Calculated properties

eta-AuSn4 (Ccce), uniaxially strained by +1% along [010] | DFT (r2SCAN) | cell volume per atom 25.6 Å^3/atom [measured: unstrained AuSn4 (Aea2): volume 24.84 Å³/atom (diffraction)]
Nb4Mo3Ru (Pmmm), +1% biaxial strain in the (001) plane | DFT (r2SCAN) | distance from niobium to the furthest atom in its first coordination sphere 2.802 Å | lattice strain Δd/d_0 of the (001) planes -0.972 %
Ca2GaNbO6 (I4/m) | WC (remark: doubtful: it includes the strain energy of another functional's geometry) | formation energy -2.77 eV per atom
CaSb2RuO6 (R3) | DFT-PBEsol | a-axis lattice constant 5.767 Å | unit cell dimension c 14.58 Å | calculated density 5.704 g/cm3 | mean NN distance 2.044 Å | shortest Ca–neighbor distance in the first coordination shell 2.191 Å | distance from calcium to the furthest atom in its first coordination sphere 2.399 Å
MnNi2Sb (P4/mmm) | DFT-PBEsol (remark: doubtful: it relaxed to a cell whose proportions differ from the given one's by over 8%) | density of states within about 0.4 eV of the Fermi energy 0.677 states/eV per atom | largest atomic spin magnetic moment 3.050 Bohr magnetons
PbHgTe2 (P4/mmm) | DFT-PBEsol | calculated band gap E_g 0.00 eV
α-germanium selenide (Pnma), +3% (001) biaxial strain, out-of-plane dimension fixed | LMBJ | calculated band gap E_g 1.43 eV [measured: unstrained GeSe (Pnma): band gap 1.2 eV (optical)]
AlGaTa2O8 (Cm) | hybrid DFT (HSE06) | calculated smallest direct gap 6.101 eV
La3Ga4Sn2 (C2/m) | SCAN+rVV10 (remark: doubtful: it includes the strain energy of another functional's geometry) | formation energy -0.84 eV per atom
Pd4CuIn5 (P3m1), +2% biaxial strain in the (0001) plane | DFT-PBEsol | density of states within about 0.2 eV of the Fermi energy 0.431 states/eV per atom | elastic strain energy 3.030 meV atom⁻¹ | avg. in-plane stress (+ = tension) 1.153 GPa
PtCoNi (P3m1) | DFT (r2SCAN) | lowest zone-center optical phonon frequency (negative if imaginary) 31.26 1/cm
InGaBi2 (C2/m) | hybrid DFT (HSE06) (remark: doubtful: it includes the strain energy of another functional's geometry) | formation energy 0.06 eV per atom
LaPt3 (Pm-3m) | rVV10+U+SOC | density of states within about 0.2 eV of the Fermi energy 0.626 states/eV per atom
Cr2TiTe2Se2 (Cm), uniaxially strained by -0.5% along [100] | SOGGA11 | total magnetic moment per atom 0.90 μB/atom
sodium hydrogen selenide (P2_1/m), [001]–[010] shear strain: +0.75% | DFT-PBEsol | CBM effective mass 0.26 m₀
iron(II) sulfide (P-6m2), at a pressure of 12 GPa | DFT (LDA) (remark: not the ground state) | total magnetic moment per atom 0.25 μB/atom